{"formula": "Fe2Pd4CuPt", "sg": "Cmmm", "case": "at 12 GPa", "xc": "DFT-r2SCAN", "near-Fermi-level density of states (DOS, window half-width ≈ 0.2 eV) [states/eV per atom]": 0.489, "spin polarization near the Fermi level [%]": -36.81, "highest spin magnetic moment among all atomic sites [μB]": 3.479}
{"formula": "Pd2LiSn", "sg": "Fm-3m", "xc": "AM05", "near-Fermi-level density of states (DOS, window half-width ≈ 0.2 eV) [states/eV per atom]": 0.396, "average Fermi velocity [10⁵ m/s]": 8.740}
{"formula": "Ti3Cu2", "sg": "I4/mmm", "case": "at 4 GPa", "xc": "DFT-HSE06", "near-Fermi-level density of states (DOS, window half-width ≈ 0.2 eV) [states/eV per atom]": 0.725}
{"formula": "ScNb2Mn3", "sg": "P4/mmm", "case": "at 8 GPa", "xc": "r2SCAN-L", "remark": "doubtful: the cells may be in different spin or electronic states, so their differences needn't come from the stated change", "near-Fermi-level density of states (DOS, window half-width ≈ 0.2 eV) [states/eV per atom]": 0.826, "spin polarization near the Fermi level [%]": -63.13, "highest spin magnetic moment among all atomic sites [μB]": 0.683}
{"formula": "TiCo2In", "sg": "Fm-3m", "case": "on the lattice of HfCo2In", "xc": "MS2", "remark": "doubtful", "near-Fermi-level density of states (DOS, window half-width ≈ 0.2 eV) [states/eV per atom]": 0.869, "average Fermi velocity [10⁵ m/s]": 2.708, "spin polarization near the Fermi level [%]": -32.15, "highest spin magnetic moment among all atomic sites [μB]": 1.176}
{"formula": "MgHfPtZn", "sg": "F-43m", "case": "+1.5% biaxial strain in the (001) plane, other dimensions held", "xc": "TM", "near-Fermi-level density of states (DOS, window half-width ≈ 0.2 eV) [states/eV per atom]": 0.456, "average Fermi velocity [10⁵ m/s]": 4.287, "elastic strain energy [meV atom⁻¹]": 6.525, "average in-plane stress (tensile positive) [GPa]": 4.245}
{"formula": "CaLaPdZn2", "sg": "Imm2", "case": "+2.4% biaxial strain in the (100) plane", "xc": "AM05", "near-Fermi-level density of states (DOS, window half-width ≈ 0.2 eV) [states/eV per atom]": 0.727}
{"formula": "gallium(II) selenide", "sg": "P63/mmc", "case": "started as NiAs type", "xc": "HSE06+D3(BJ)", "near-Fermi-level density of states (DOS, window half-width ≈ 0.2 eV) [states/eV per atom]": 0.234, "average Fermi velocity [10⁵ m/s]": 10.46}
{"formula": "TiTa2C2", "sg": "Immm", "xc": "r2SCAN+SOC", "near-Fermi-level density of states (DOS, window half-width ≈ 0.2 eV) [states/eV per atom]": 0.414}
{"formula": "La2NiSn", "sg": "R3m", "xc": "PBEsol+SOC", "near-Fermi-level density of states (DOS, window half-width ≈ 0.2 eV) [states/eV per atom]": 0.623}
{"formula": "L21 TiCo2Ga", "case": "+4.5% biaxial strain in the (001) plane, other dimensions held", "xc": "r2SCAN-L", "near-Fermi-level density of states (DOS, window half-width ≈ 0.2 eV) [states/eV per atom]": 0.428, "average Fermi velocity [10⁵ m/s]": 3.264, "spin polarization near the Fermi level [%]": 78.89, "highest spin magnetic moment among all atomic sites [μB]": 0.753, "elastic strain energy [meV atom⁻¹]": 50.42, "average in-plane stress (tensile positive) [GPa]": 14.82}
{"formula": "rock-salt tantalum monocarbide", "sg": "Fm-3m", "xc": "optB86b-vdW", "near-Fermi-level density of states (DOS, window half-width ≈ 0.2 eV) [states/eV per atom]": 0.316, "average Fermi velocity [10⁵ m/s]": 9.455, "orientationally averaged unscreened plasma frequency [eV]": 8.198, "orientationally averaged ρλ figure of merit [10⁻¹⁶ Ω m²]": 7.017, "measured": "plasma energy 7.9 eV (fit to optical phase data)"}
{"formula": "β-W-type Nb3In", "case": "+1% biaxial strain in the (110) plane", "xc": "LDA (VWN)", "near-Fermi-level density of states (DOS, window half-width ≈ 0.2 eV) [states/eV per atom]": 1.526}
{"formula": "LaHfCu2", "sg": "P4/mmm", "case": "on the lattice of LaHfRh2", "xc": "DFT-r2SCAN", "near-Fermi-level density of states (DOS, window half-width ≈ 0.2 eV) [states/eV per atom]": 0.939, "average Fermi velocity [10⁵ m/s]": 3.941, "orientationally averaged unscreened plasma frequency [eV]": 5.261, "bare in-plane plasma frequency ωp,ab [eV]": 5.431, "c-axis Drude plasma frequency [eV]": 4.903, "orientationally averaged ρλ figure of merit [10⁻¹⁶ Ω m²]": 9.695}
{"formula": "Y3PdZn2", "sg": "P4/mmm", "xc": "TPSS", "near-Fermi-level density of states (DOS, window half-width ≈ 0.2 eV) [states/eV per atom]": 0.713}
{"formula": "Pd4Ga", "sg": "Cmmm", "case": "on the lattice of Pd4Si", "xc": "r2SCAN+rVV10", "near-Fermi-level density of states (DOS, window half-width ≈ 0.2 eV) [states/eV per atom]": 0.470}